ordered Mg₀.₂₅Cd₀.₇₅Se₀.₂₅Te₀.₇₅ [#38]
functional: DFT (PBEsol)
bulk modulus: 42 GPa

Ni₅GeSn [#123]
functional: r²SCAN+rVV10
density of states within about 0.2 eV of the Fermi level: 0.505 states/eV per atom

ordered Hf₀.₈Ti₀.₂S₁.₂Se₀.₈ [#156]
functional: PET-OMat-S+D3(BJ) (machine-learned potential)
volume: 22.0 Å³ per atom

ordered ZnSn₀.₅Si₀.₅O₃ [#146]
functional: DFT (PBEsol)
static permittivity: 18.0

ordered CdSe₀.₂Te₀.₈ [#160]
functional: r2SCAN meta-GGA
density: 5.636 g/cm³
mean distance to the nearest neighbour: 2.782 Å
lattice constant a: 4.580 Å
lattice constant c: 56.03 Å
mean distance from the Cd site to its 4 nearest neighbours: 2.805 Å

Ca₃Ti₂O₇ [#139], with the lattice vectors of Sr₃Ti₂O₇
functional: RS-DDH
calculated smallest direct gap: 4.160 eV
experimental value: unstrained Ca3Ti2O7 (Cmc21): band gap 3.94 eV (single crystal, 300 K, optical absorption)

Ag₄Al₃ [#71], ε_biax = -2% in the (001) plane
functional: EAM (force field)
remark: doubtful: it relaxed to a cell whose proportions differ from the given one's by over 8%
volume: 16.5 Å³ per atom

Ti₂TaSi₂ [#127]
functional: HSE06 hybrid DFT
volume: 15.1 Å³ per atom

rutile VO₂ [#136], ε_biax = +0.75% in the (110) plane
functional: DFT (PBEsol)
calculated band gap: 0.00 eV
experimental value: unstrained VO2 (phase not stated): optical gap 0.6 eV (threshold of d-d transitions, semiconducting phase, optical absorption)

Al₂GeSe [#122]
functional: DFT (PBEsol)
energy of formation: -0.32 eV per atom

Ni₂Al [#36]
functional: MACE-MPA-0 (machine-learned potential)
energy of formation: -0.35 eV per atom

ordered CuIn₀.₅Ga₀.₅Te₂ [#121]
functional: MACE-MPA-0 (machine-learned potential)
volume: 29.8 Å³ per atom